Computed values

PBEsol gives ZrPd2Cu (Pmmn) a theoretical band-gap energy of 0.00 eV.
r2SCAN predicts that ordered CdS0.6Se0.2Te0.2 (Imm2) has a theoretical band-gap energy of 0.93 eV.
PET-OMat-S (machine-learned potential) predicts that ordered PbS0.5Se0.25Te0.25 (C2/m) has a VRH shear modulus G of 21.83 GPa, a Young's modulus (Voigt–Reuss–Hill average) of 56.73 GPa, a VRH Poisson's ratio of 0.299, a speed of sound (longitudinal, polycrystalline) of 3.152 km/s, a transverse wave speed cT in a polycrystalline solid of 1.687 km/s and a Debye temperature derived from elastic moduli of 181.0 K.
PBEsol gives a (100) film of Mn2Ga5 (about 9 Å thick, with indium in place of the outermost gallium) a DOS within ~0.2 eV of EF of 0.449 states/eV per atom, a spin polarisation near the Fermi level of -25.76 % and a maximum site-projected spin moment of 2.648 Bohr magnetons.
r2SCAN predicts that an Al substitutional on Ge in Cu2GeSe3 (P31m) (site fraction 1/6) has a unit-cell edge length a of 6.802 Å, a c-axis length of 6.491 Å, an average nearest-neighbor distance at the 4-coordinate dopant site of 2.437 Å and a per-atom volume change ΔV/V0 of -0.595 %.
HSE06 gives the (001) surface of TiPd2 (I4/mmm) (12.9 Å film) a theoretical band-gap energy of 0.00 eV.
LDA predicts that a neutral N interstitial in VPt2Pd (P4/mmm) (32-atom cell, from the pure elements) (remark: doubtful: it includes the strain energy of another functional's geometry) has a defect formation energy of 0.15 eV.
HSE06 predicts that Rb2CuCl2Br2 (Cmce) has a magnetic moment per atom of 0.14 Bohr magnetons per atom.
PET-OMAD-S (machine-learned potential) predicts that Ag2HgSiSe3Te (Cm) has a V/N of 26.3 Å³/atom.
r2SCAN gives a neutral missing Ti atom (site 2 of 2) in Ti2VMo5N4 (Pmm2) (24-atom supercell) a DOS within ~0.4 eV of EF of 0.573 states/eV per atom.
MGGAC predicts that the (100) face of MnPt5 (Cmmm) (d_slab = 7.7 Å) has a WF of 5.19 eV.
HSE06 predicts that a neutral missing Li atom in LiSb3O8 (P2_1/c) (48-atom supercell) has a theoretical largest energy gap near the Fermi level of 2.833 eV and a theoretical HOMO-LUMO gap of 0.000 eV.
AM05 gives a Co substitutional on Cu in Pt7Cu (Fm-3m) (site fraction 1/4) a DOS within ~0.4 eV of EF of 1.212 states/eV per atom, a spin polarisation near the Fermi level of -11.25 %, a net spin magnetic moment per cell of 4.184 Bohr magnetons and a maximum site-projected spin moment of 2.170 Bohr magnetons.
PBEsol predicts that Pt2OCl2 (I4_1/amd) has a me* of 1.82 m0.
PBEsol predicts that the (0001) face of ScTi3In3 (P6_3/m) (d_slab = 11.7 Å) has a WF of 4.15 eV.
r2SCAN gives the (100) surface of ZrCoSi (Pnma) (9.6 Å film) an average distance from each atom to its closest neighbor of 2.386 Å, a film thickness (nucleus to nucleus) of 9.033 Å and a shortest interatomic distance of 2.182 Å.
PBEsol gives N substituting for C in Ti4ZnGeC2 (P-6m2) (1 in 8) a DOS within ~0.4 eV of EF of 0.508 states/eV per atom.
In experiments on Cs2NiP2S6 (P21/c), a = 5.957 Å (single crystal, single-crystal X-ray diffraction, on the paper's own axes). r2SCAN predicts that Cs2NiP2S6 (P2_1/c) has a unit-cell edge length a of 5.956 Å, a cell length b of 12.87 Å and a c-axis length of 9.473 Å.
Experimentally, RuO2 (P42/mnm) has a formation enthalpy of -305 kJ/mol. HSE06 predicts that RuO2 (C2/m) (remark: doubtful: it includes the strain energy of another functional's geometry) has a formation enthalpy of -0.88 eV/atom.
r2SCAN predicts that a neutral F vacancy (site 1 of 3) in Sc2InF7 (Cmmm) (30-atom cell, from the pure elements) has a defect formation energy of 6.47 eV.
r2SCAN predicts that the (100) face of Pd4Au2Cu5 (C2/m) (d_slab = 19.2 Å) (remark: doubtful) has a DOS within ~0.2 eV of EF of 0.305 states/eV per atom.
r²SCAN+SOC gives a neutral missing Cu atom in LaCuZnGa2 (I-4m2) (25-atom supercell) a DOS within ~0.4 eV of EF of 0.421 states/eV per atom.
WC predicts that the (11-20) surface of Sr2NiCu (R3m) (8.3 Å film) has a WF of 1.81 eV.
r2SCAN predicts that TiNb2C2 (C2/c) has a DOS within ~0.4 eV of EF of 0.500 states/eV per atom.